DFT results

crystal  space group  case  functional  remark  result  experiment
SnSi4  R-3m  -  GFN1-xTB (tight binding)  -  V/N 24 Å^3/atom  -
ordered Sr0.5Ca0.5F2  P4/mmm, No. 123  -  DFT (LDA)  -  calculated band gap Eg 6.9 eV  -
Fe2Se3O9  P63/m, No. 176  +3% strain along [0001], no Poisson relaxation  LDA+U  not the ground state  net magnetic moment μ 0.7 μ_B/atom  -
PtTaS2Se2  P-3m1, No. 164  biaxially strained by -0.5% in the (0001) plane  PBE+D3(BJ)  -  a-axis length 3.494 Å; c 11.10 Å; crystal density 8.464 g/cm^3; ⟨dNN⟩ 2.490 Å; minimum first-shell coordination distance d_min of Pt 2.377 Å; longest Pt bond length in the first coordination shell 2.377 Å  -
NiBe  Pm-3m, No. 221  biaxially strained by +0.8% in the (001) plane  DFT-PBEsol  without LO-TO splitting  highest Γ-point phonon frequency 498 cm⁻¹  -
Pt3Ni3Si2  Pmmm  -  DFT-r2SCAN  doubtful: it includes the strain energy of another functional's geometry  formation energy from the elements -0.4 eV atom⁻¹  -
WO3  Pbca, No. 61  -  r2SCAN+rVV10  -  formation energy from the elements -2.3 eV atom⁻¹  WO3 (monoclinic, P21/c): formation enthalpy -842.7 kJ/mol (298 K)
Y2Sc2InN5  R3m  -3% biaxial strain in the (11-20) plane  AM05  -  orientationally averaged effective hole mass (harmonic average) 0.594 m₀; strain energy 29.59 meV per atom; direction-averaged in-plane stress σip (positive for tension) -12.88 GPa  -
PtPdNi2Si4  Pm  -2.4% biaxial strain in the (010) plane  PET-OMat-S (machine-learned potential)  -  strain energy 7.695 meV per atom; direction-averaged in-plane stress σip (positive for tension) -3.742 GPa  -
CsCl-type AuLi  Pm-3m  -  DFT-PBE  -  crystal density 11.15 g/cm^3; ⟨dNN⟩ 2.701 Å; a-axis length 3.119 Å; ⟨dNN⟩ (Li site, 8-fold coordination) 2.701 Å  -
Ba2AgAuSb2  P-6m2  -  DFT (LDA)  -  crystal density 7.782 g/cm^3; ⟨dNN⟩ 3.001 Å; a-axis length 4.727 Å; c 9.075 Å; ⟨dNN⟩ (Sb site, 3-fold coordination) 2.729 Å  -
ReMoS4  P-6m2, No. 187  -  rev-vdW-DF2  -  density of electronic states g(E) within roughly 0.2 eV on either side of the Fermi level 0.566 states/eV per atom; spin polarization near the Fermi level 11.59 %; maximum local spin moment 0.325 μB  -
Sc2RuFeO6  R3  -  DFT-PBE  doubtful: the cells may be in different spin or electronic states, so their differences needn't come from the stated change  density of electronic states g(E) within roughly 0.2 eV on either side of the Fermi level 0.533 states/eV per atom; spin polarization near the Fermi level 60.38 %  -
CoCu3  P4/mmm, No. 123  -  DFT-PBE  -  V/N 12 Å^3/atom  -
Sc2YAl3N6  C2/m  -  PET-OMat-S (machine-learned potential)  -  formation energy from the elements -1.3 eV atom⁻¹  -
BN  Fmm2, No. 42  -  DFT (LDA)  -  V/N 9 Å^3/atom  BN (F-43m): volume 5.91 Å³/atom (diffraction)
4H-Ag  P63/mmc  -  SevenNet-l3i5 (machine-learned potential)  -  VRH shear modulus G 21.86 GPa; polycrystalline Young's modulus (Hill) 60.80 GPa; C11 124.5 GPa; C12 81.83 GPa; C13 72.83 GPa; C33 131.2 GPa  Ag (Fm-3m): shear modulus 30.3 GPa (293 K, isotropic aggregate); Ag (fcc, Fm-3m): Young's modulus 83 GPa
PbSi4C3Ge2  I-4m2  -  MACE-MPA-0 (machine-learned potential)  doubtful: it relaxed to a cell whose proportions differ from the given one's by over 8%  V/N 16 Å^3/atom  -
PbCrO4  Cmmm, No. 65  -  DFT-PBEsol  -  longest Pb bond length in the first coordination shell 2.208 Å  -
LaNiGa2  Cmmm  at 3 GPa  PET-OMAD-S (machine-learned potential)  -  V/N 19 Å^3/atom  -
Cr5SrBa4O14  P-3m1, No. 164  -  PBE+U  -  V/N 15 Å^3/atom  -
CTiO4  I41/amd, No. 141  -  MACE-MPA-0 (machine-learned potential)  without LO-TO splitting  highest Γ-point phonon frequency 959 cm⁻¹  -
HgCdPF  P-6m2, No. 187  -  DFT (LDA)  -  a-axis length 4.248 Å; c 5.205 Å; crystal density 7.412 g/cm^3; ⟨dNN⟩ 2.452 Å  -
FeMnTe2  -  sheet, uniaxially strained in-plane by -2%, normal to a shortest lattice vector  DFT-PBE  -  density of electronic states g(E) within roughly 0.2 eV on either side of the Fermi level 0.598 states/eV per atom; spin polarization near the Fermi level 51.16 %; maximum local spin moment 2.006 μB  -
CuSbF4  Cmmm, No. 65  under 3 GPa  DFT-PBEsol  doubtful  density of electronic states g(E) within roughly 0.2 eV on either side of the Fermi level 0.467 states/eV per atom  -
NbTi3Hf2N6  C2/m, No. 12  -  PET-MAD-S 1.6 (machine-learned potential)  -  lowest optical phonon frequency at Γ (imaginary shown as negative) -103.2 cm⁻¹  -
Ti3P-type Ta3Si  -  -0.8% [001] uniaxial strain  DFT-r2SCAN  -  V/N 17 Å^3/atom  -
Tl2BiAsSnS6  P3  -  HSE06@PBE  -  calculated direct gap Eg,dir 1.781 eV  -
VMoW2S8  Pmm2, No. 25  -1% [001] uniaxial strain  PBE+D3(BJ)  -  V/N 17 Å^3/atom  -
Al3GaInP5  Imm2, No. 44  biaxially strained by -2.4% in the (010) plane  DFT-PBEsol  -  a-axis length 3.824 Å; cell length b 3.990 Å; c 27.07 Å; crystal density 3.381 g/cm^3; ⟨dNN⟩ 2.354 Å; minimum first-shell coordination distance d_min of In 2.483 Å  -
Al4PAs3  Pmm2  +1.5% biaxial strain in the (001) plane  DFT-PBE  -  orientationally averaged effective hole mass (harmonic average) 0.255 m₀  -
matlockite-type BaFCl  P4/nmm  -  DFT-PBE  -  orientationally averaged effective hole mass (harmonic average) 1.552 m₀  -